Simulation summary

## SnAlNaS4 (I-4, tetragonal)
r2SCAN meta-GGA results
net spin moment: 0.00 Bohr magnetons per atom

## Pt2RhCr (P4/mmm, tetragonal)
GGA-PBE results
net spin moment: 0.54 Bohr magnetons per atom

## LuLiCs2F6 (Fm-3m, cubic)
r2SCAN0 results
net spin moment: 0.00 Bohr magnetons per atom

## CrLaSiN (P4/nmm, tetragonal)
r2SCAN meta-GGA results
net spin moment: 0.00 Bohr magnetons per atom

## U2MnN3 (Immm, orthorhombic)
r2SCAN meta-GGA results
largest atom-resolved magnetic moment: 2.30 μB
saturation magnetization: 0.23 T
absolute value of the spin polarization at EF: 71 %

## KAl(SO4)2 (aluminum potassium sulfate) (P-3m1, trigonal)
HSE06 hybrid DFT results
calculated minimum direct band gap: 7.81 eV

## LaOs3Si2 (P6/mmm)
r2SCAN meta-GGA results
net spin moment: 0.00 Bohr magnetons per atom

## Bi2PdK2 (Cmcm, orthorhombic)
r2SCAN meta-GGA results
volume per atom: 37.4 Å3/atom

## Na3ScO2N6 (C2/m, monoclinic)
HSE06 hybrid DFT results
calculated energy band gap: 4.86 eV

## AgBPO2F5 (P1, triclinic)
HSE06 hybrid DFT results
calculated energy band gap: 5.50 eV

## Al8Cr4Y (I4/mmm, tetragonal)
GGA-PBE results
calculated energy band gap: 0.00 eV

## KBeF3 (Pm-3m)
r2SCAN meta-GGA results
net spin moment: 0.00 Bohr magnetons per atom

## NiGd (Pm-3m, cubic)
GGA-PBE results
net spin moment: 0.00 Bohr magnetons per atom
measured: NiGd (Cmcm): net moment = 3.6 μB/atom

## SnMn2Ba2As4 (Ibam, orthorhombic)
r2SCAN meta-GGA results
volume per atom: 26.8 Å3/atom

## Ni2Na2O4I (Cm, monoclinic)
r2SCAN meta-GGA results
calculated density: 4.33 g/cc
formation energy ΔEcp relative to the most competing phases: 32 meV per atom
cohesive energy: 3.95 eV atom⁻¹

## Ruddlesden–Popper Co2Sr3O5Cl2
r2SCAN+U+rVV10 results
formation energy per atom: -2.27 eV atom⁻¹